Ca4S3Se in #221; r²SCAN; volume per atom 24.0 Å³ per atom
ZnO in P3m1; r²SCAN; volume per atom 11.8 Å³ per atom [observed: ZnO (P63mc): volume = 11.90 Å³/atom (298 K, diffraction)]
MnW3B8 in #69; PBEsol (remark: not the ground state); volume per atom 8.5 Å³ per atom
VMn3Ge2C2 in #156; optPBE-vdW; volume per atom 11.5 Å³ per atom
Ba3SrPb2S8 in C2; r2SCAN+SOC; volume per atom 30.3 Å³ per atom
Y3SbS2 in #71; HSE06; volume per atom 23.8 Å³ per atom
LaCdSi in #63; r²SCAN; volume per atom 25.1 Å³ per atom
LiKMoO4 in I-4; BEEF-vdW; volume per atom 19.8 Å³ per atom
ZnMnF6 in #148; r2SCAN+rVV10; volume per atom 11.2 Å³ per atom
In2GaAlP3Sb in #8, -2% biaxial strain in the (001) plane; HSE06; volume per atom 24.5 Å³ per atom
Al8Sb5As3 in #146; r²SCAN; volume per atom 24.7 Å³ per atom
tin diselenide (SnSe2) in #122; PBEsol (remark: doubtful: it relaxed to a cell whose proportions differ from the given one's by over 8%); volume per atom 30.2 Å³ per atom [observed: SnSe2 (P-3m1): volume = 25.74 Å³/atom (diffraction)]
SbGa3NAs3 in #6; PBEsol; volume per atom 20.6 Å³ per atom
In in I4/mmm, +3% biaxial strain in the (100) plane; r2SCAN+SOC; volume per atom 27.2 Å³ per atom [observed: unstrained In (I4/mmm): volume = 26.14 Å³/atom (diffraction)]
AgIn2AsS2 in #119; r²SCAN; volume per atom 25.9 Å³ per atom
Na2HgSiS4 in I-42m; HISS; volume per atom 24.0 Å³ per atom